First-principles data

* Sn2SSe3 in P3m1, #156, in the Pt2SSe3 lattice: HSE computed electronic band gap 0.00 eV
* Hf9Cr4Co in P63/mmc: GGA-PBE largest on-site spin moment 0.120 μ_B
* Ru2ThGe2 in I4/mmm, #139: GGA-PBEsol near-Fermi-level density of states (DOS, window half-width ≈ 0.2 eV) 0.492 states/eV per atom
* Fe3Ag3Se4 in Cm: GGA-PBEsol crystallographic density Dx 6.988 g/cc, average nearest-neighbor distance ⟨dNN⟩ 2.503 Å, a 9.959 Å, length of lattice vector b 9.399 Å, c lattice constant 4.101 Å, β angle of the conventional unit cell 92.45 °
* fcc Sb: GGA-PBE mean atomic volume 28.0 Å^3/atom [experimental value: volume 24.49 Å³/atom (diffraction)]
* BiMnO3 in Pm-3m: rev-vdW-DF2 electron spin polarization in an energy window around EF -28.86 %, largest on-site spin moment 3.377 μ_B, relative energy E_rel (reference: R3m structure) 72.53 meV per atom [experimental value: BiMnO3 (monoclinic perovskite, C2): ordered moment 3.2 μB (for Mn, 20 K, neutron powder diffraction)]
* AlGaN2 in R3m, #160, R3m-type order, 12% pairs of dissimilar atoms: r²SCAN formation energy from the elements -1.12 eV atom⁻¹
* RuAg2LuO4 in C2/m, #12: GGA-PBE Ru-site bond length averaged over the 6 nearest neighbours 2.081 Å